Computed values

We ran GGA-PBE on manganese arsenide (MnAs) in Fm-3m, no. 225 and found that its magnetic moment per atom is 1.76 μB per atom. Experiment gives MnAs (phase not stated) a saturation moment per atom of 1.7 μB (saturation moment at 0 K).

When ordered Sc0.5In0.5N in P-3m1, no. 164 is calculated with MACE-MPA-0 (machine-learned potential), the formation enthalpy is -0.82 eV atom⁻¹.

We ran r²SCAN on Ti2CN in Cmmm, no. 65 and found that its mass per unit volume is 5.148 g/cm³ and its mean NN distance is 2.140 Å.

When In2AlN3 in I-4m2, no. 119 is calculated with GGA-PBE (remark: without LO-TO splitting), the top zone-centre optical mode is 627 cm-1.

We ran HSE on ScPb2BiO6 in Fm-3m, no. 225 (on the lattice of ScPb2TaO6) and found that its computed electronic band gap is 3.71 eV.

When NaSb in P21/c (+3% uniaxial strain along [100]) is calculated with PET-OMat-S (machine-learned potential), the atomic volume is 30.9 A^3/atom. When unstrained NaSb (P21/c) is measured, the volume is 29.80 Å³/atom (diffraction).

We ran PET-MAD-S 1.6 (machine-learned potential) on TiTaNb2N4 in P3m1, no. 156 and found that its compression modulus is 249 GPa.

When a nanosheet of TiReS4 (+1.5% biaxial strain in its plane) is calculated with rSCAN, the work function Φ is 6.05 eV.

We ran MACE-MPA-0+D3(BJ) (machine-learned potential) on GeSiN2O in Cc, no. 9 and found that its formation enthalpy is -1.25 eV atom⁻¹.

We ran HSE on titanium dioxide (TiO2) in Fd-3m, no. 227 (at 1.5 GPa) and found that its computed electronic band gap is 4.92 eV. Experiment gives TiO2 (phase not stated) at ambient pressure a band gap of 3.03 eV (0 K, direct).

We ran PET-OMat-S (machine-learned potential) on Cd4Hg2SSe5 in P3m1, no. 156 (-0.5% uniaxial strain along [0001]) and found that its ΔE vs. the undeformed cell is 0.129 meV per atom and its uniaxial stress (+ tensile, − compressive) is -0.285 GPa.

When Pt2CdCoO4 in P2/m, no. 10 is calculated with GGA-PBEsol (remark: doubtful: the average over energy may be far from the value at the Fermi level itself, and can even change the other way), the N(E) within ~0.2 eV of EF is 0.585 states/eV per atom.

When ScHf4N5 in I4/m, no. 87 (-2% uniaxial strain along [110]) is calculated with GGA-PBEsol, the atomic volume is 11.1 A^3/atom.

We ran HSE06@PBE on gamma-triphosphorus pentanitride and found that its computed electronic band gap is 4.16 eV. When P3N5 (amorphous) is measured, the optical gap is 5.1 eV (film, approximate value).

When InBSb2 in P3m1, no. 156 is calculated with GGA-PBEsol, the mass per unit volume is 6.060 g/cm³, the mean NN distance is 2.426 Å, the lattice constant a is 4.041 Å, the unit-cell parameter c is 7.152 Å and the Sb-site bond distance averaged over the first neighbor shell is 2.389 Å.

When rock-salt HgS in Fm-3m is calculated with PET-OMat-S (machine-learned potential), the atomic volume is 21.7 A^3/atom. Experimentally, HgS (F-43m) has a volume of 25.05 Å³/atom (diffraction).

We ran PET-MAD-S 1.6 (machine-learned potential) on TiSnS4 in Imma and found that its compression modulus is 46 GPa.

We ran BLYP on a nanosheet of NbWTe4 and found that its N(E) within ~0.2 eV of EF is 0.667 states/eV per atom.

When NaAg2PS4 in I-42m, no. 121 is calculated with MACE-MPA-0+D3(BJ) (machine-learned potential) (remark: doubtful: it relaxed to a cell whose proportions differ from the given one's by over 8%), the atomic volume is 21.5 A^3/atom.

We ran GGA-PBE on GeInSbTe4 in I-4m2, no. 119 (on the lattice of GeBiSbTe4) and found that its mean NN distance is 2.988 Å and its average In-site bond length (6 nearest neighbors) is 3.048 Å.

We ran r²SCAN on YCo5 in P6/mmm, no. 191 and found that its magnetic moment per atom is 1.32 μB per atom. Measurements on YCo5 (P6/mmm) find a saturation moment per atom of 1.39 μB (CaCu5 type, 4.2 K).

When anti-CdCl2-type cesium oxide in R-3m, no. 166 (at 6 GPa) is calculated with r²SCAN, the direction-averaged hole mass mh (harmonic mean) is 1.199 m₀.

When CaMg2Bi2 in P-3m1, no. 164 (-0.5% biaxial strain in the (0001) plane) is calculated with PBE+D3(BJ) (remark: without LO-TO splitting), the top zone-centre optical mode is 247 cm-1.

When NaCl-type tin arsenide (at 1 GPa) is calculated with PBE+D3(BJ), the atomic volume is 23.1 A^3/atom.

When PtCo3Si4 in Amm2, no. 38 (+1.5% biaxial strain in the (010) plane, other dimensions held) is calculated with GGA-PBEsol, the magnetic moment per atom is 0.17 μB per atom.

When HfZr2MoSi4 in Pmmm, no. 47 (at 10 GPa) is calculated with GGA-PBEsol, the atomic volume is 15.5 A^3/atom.

We ran optB88-vdW on face-centered cubic silver and found that its elastic tensor component C44 is 41.83 GPa, its Hill-averaged Poisson ratio is 0.372, its speed of sound (longitudinal, polycrystalline) is 3.654 km s⁻¹, its aggregate shear-wave velocity VS is 1.651 km s⁻¹ and its elastic Debye temperature θD is 212.7 K. Experiment gives it a C44 of 46.1 GPa (A1, single crystal, 298 K, adiabatic), a Poisson's ratio of 0.37 (fcc, 298 K), a longitudinal speed of sound of 3.65 km/s (polycrystal, 295 K), a transverse speed of sound of 1610 m/s (298 K) and a Debye temperature of 225 K (fcc, bulk value).

We ran GGA-PBEsol on ZrNb4VN6 in P3m1, no. 156 (at 8 GPa) and found that its volume strain εV is -2.347 %.

When Li8HfO6 in R-3 (+2% biaxial strain in the (0001) plane) is calculated with PET-OMat-S (machine-learned potential), the ΔE vs. the undeformed cell is 3.980 meV per atom and the direction-averaged in-plane stress σip (positive for tension) is 3.472 GPa.

When ZrWGe in Ima2, no. 46 (on the lattice of ZrWSi) is calculated with GGA-PBE, the N(E) within ~0.2 eV of EF is 0.527 states/eV per atom.

We ran GGA-PBE on Zr4Co7Ge6 in Im-3m and found that its atomic volume is 14.4 A^3/atom.

When Ti2Ag in I4/mmm, no. 139 (+1% biaxial strain in the (001) plane) is calculated with r²SCAN, the atomic volume is 17.2 A^3/atom.